Computed values

The (11-20) surface plane of Co₅Ni intermetallic [P-62m] was studied in r2SCAN, where its E_surf equals 2.40 J m-2.
Rb4NaVWO4F8 [P21/m] was studied in r2SCAN+rVV10, where its magnetic moment equals 0.00 Bohr magnetons per atom.
The (10-10) surface plane of Cu₃Ga intermetallic [P6₃/mmc] was studied in r2SCAN+rVV10, where its E_surf equals 1.53 J m-2.
AlInO₆Te [P312] was studied in r2SCAN+rVV10, where its CB to CB+1 separation ΔE at the CBM k-point equals 4.52 eV, its smallest separation ΔE_min to the next band for near-edge hole states equals 0.08 eV, its hole effective mass in the lightest direction equals 1.99 m_0, its largest principal effective mass of holes equals 16.6 m_0, its energy separation between the VBM and the opposite-spin valence band edge equals 0.00 eV and its separation ΔE between the top valence band and the next lower band at the hole band edge equals 0.56 eV.
Within r2SCAN+rVV10, CsY10O10 [P4/nmm] is found to have a volume per atom of 23.5 A^3/atom.
Within r2SCAN+rVV10, the hafnium sulfide Hf₂S [P6₃/mmc] is found to have a volume per atom of 18.9 A^3/atom.
Within r2SCAN+rVV10, the cesium chromium selenide CsCrSe [P4/nmm] is found to have a ρ of 5.17 g/cm³ and a cohesive energy per atom of 3.17 eV atom⁻¹.
PbSn2O4 [P42/mbc] was studied in r2SCAN, where its bulk modulus equals 52 GPa.
3R-MoTe₂ was studied in HSE06, where its calculated minimum vertical gap between the valence and conduction bands equals 1.48 eV and its calculated E_gap with SO coupling equals 1.19 eV. Measurements on MoTe2 (P63/mmc) find a smallest direct gap of 1.06 eV (roughly, as the A exciton's energy, at an unstated temperature, by spectroscopic ellipsometry, on exfoliated multilayer flakes) and a band gap of 1.0 eV (single crystal, resistivity versus temperature).
Within r2SCAN+rVV10, Ho₃N₄OP [I4/mcm] is found to have a shear elastic modulus of 136 GPa and a modulus of elasticity in tension of 332 GPa.
Within optB86b-vdW, CsRbAgSeCl [Cmc21] is found to have a calculated band-gap energy of 0.45 eV.
GaGeLiO₄ [I-4] was studied in r2SCAN, where its ρ equals 4.04 g/cm³ and its cohesive energy per atom equals 4.83 eV atom⁻¹.